Simulation summary

Crystal, Symmetry, System, Theory, Remark, Result, experiment
CuZr, Pm-3m, +1.5% biaxial strain in the (111) plane, LDA, -, mean density of states in a window of roughly ±0.2 eV centred on EF 1.333 states/eV per atom; avg. Fermi velocity vF 3.075 10⁵ m/s; E_strained − E_unstrained 4.292 meV/atom, -
NbN, "P6_3mc, hexagonal", -, PBE, -, "mean density of states in a window of roughly ±0.2 eV centred on EF 0.296 states/eV per atom; avg. Fermi velocity vF 3.203 10⁵ m/s; intraband plasma frequency ωp (isotropic average) 2.633 eV; ħω_p,ab 2.464 eV; unscreened plasma frequency along c 2.941 eV; direction-averaged resistivity scaling figure of merit (ρ0λ) 27.17 10⁻¹⁶ Ω m²", "NbN (Fm-3m): plasma energy = 7.17 eV (film, 295 K, Drude-Lorentz fit to published optical spectra), plasma energy = 10.6 eV (film, ellipsometry), plasma energy = 8.89 eV (film, Drude-Lorentz fit to a published dielectric function)"
RuPtNiAl3, P4mm, -, PBEsol, -, mean density of states in a window of roughly ±0.2 eV centred on EF 0.295 states/eV per atom, -
Ta2AsP, Imm2, -0.75% biaxial strain in the (001) plane, PBE+SOC, -, mean density of states in a window of roughly ±0.2 eV centred on EF 0.124 states/eV per atom, -
ordered TiSi0.5Sn0.5, "P-6m2, hexagonal", -, r2SCAN, -, mean density of states in a window of roughly ±0.2 eV centred on EF 0.727 states/eV per atom; avg. Fermi velocity vF 4.477 10⁵ m/s, -
VReSTe3, P3m1, at 3 GPa, PBE+D3(BJ), -, mean density of states in a window of roughly ±0.2 eV centred on EF 0.652 states/eV per atom, -
B2 MgAg, -, -, PBEsol, -, mean density of states in a window of roughly ±0.2 eV centred on EF 0.280 states/eV per atom; avg. Fermi velocity vF 12.71 10⁵ m/s; G_Hill 31.59 GPa; E_Hill 82.73 GPa; elastic stiffness c11 90.13 GPa; elastic stiffness c12 63.58 GPa, "C11 = 83.8 GPa (beta', single crystal, 300 K), C12 = 56.35 GPa (single crystal, 300 K, ultrasonic pulse-echo)"
TaSiC2, "P6_3mc, hexagonal", -, PBEsol, -, mean density of states in a window of roughly ±0.2 eV centred on EF 0.339 states/eV per atom, -
MoTiAgAl6, "P2, monoclinic", P = 7.5 GPa, LDA, -, mean density of states in a window of roughly ±0.2 eV centred on EF 0.663 states/eV per atom, -
ordered NbS1.5Te0.5, "P3m1, trigonal", -, LDA, -, mean density of states in a window of roughly ±0.2 eV centred on EF 0.968 states/eV per atom, -
ScTaAl2, "Pmn2_1, orthorhombic", -, LDA (VWN), -, mean density of states in a window of roughly ±0.2 eV centred on EF 0.645 states/eV per atom, -
MoReSe4, -, "two-dimensional (2D) nanosheet, +1% equibiaxial in-plane strain", WC, -, mean density of states in a window of roughly ±0.2 eV centred on EF 0.439 states/eV per atom, -
HfTaSe4, "C2/m, monoclinic", -, PBE+D3(BJ), -, mean density of states in a window of roughly ±0.2 eV centred on EF 0.350 states/eV per atom, -
GeGa2Te4, -, two-dimensional (2D) nanosheet, r2SCAN, doubtful, mean density of states in a window of roughly ±0.2 eV centred on EF 0.183 states/eV per atom, -
Hf3Mo2N5, "R-3m, rhombohedral", -, PBE, -, mean density of states in a window of roughly ±0.2 eV centred on EF 0.432 states/eV per atom, -
BaCu, P63/mmc, +3.6% biaxial strain in the (11-20) plane, LDA, -, mean density of states in a window of roughly ±0.2 eV centred on EF 0.710 states/eV per atom, -
GaAlNAs, "Pmm2, orthorhombic", using the GaAlNP cell parameters, r²SCAN+D3(BJ), -, mean density of states in a window of roughly ±0.2 eV centred on EF 0.099 states/eV per atom, -
HfZrPtSe6, P3m1, -, PBE, -, mean density of states in a window of roughly ±0.2 eV centred on EF 0.120 states/eV per atom, -
bcc W, -, -, PBE, -, mean density of states in a window of roughly ±0.2 eV centred on EF 0.458 states/eV per atom; avg. Fermi velocity vF 8.044 10⁵ m/s, -
NbPtSe4, P2/m, -, rVV10, -, mean density of states in a window of roughly ±0.2 eV centred on EF 0.620 states/eV per atom, -
Ag3Cd, "P6_3/mmc, hexagonal", uniaxial strain ε = +1% along [11-20], PBEsol, -, mean density of states in a window of roughly ±0.2 eV centred on EF 0.227 states/eV per atom; E_strained − E_unstrained 0.525 meV/atom; uniaxial tensile stress (negative in compression) 0.823 GPa, -
Be4ReGa, "F-43m, cubic", uniaxial strain ε = +3% along [111], vdW-DF, -, mean density of states in a window of roughly ±0.2 eV centred on EF 0.509 states/eV per atom, -
NiMn, "R-3m, rhombohedral", -, LDA, -, mean density of states in a window of roughly ±0.2 eV centred on EF 1.617 states/eV per atom; avg. Fermi velocity vF 2.878 10⁵ m/s, -
ordered Ti1.5Zr1.5C2, "P3m1, trigonal", -, PBE, -, mean density of states in a window of roughly ±0.2 eV centred on EF 0.263 states/eV per atom, -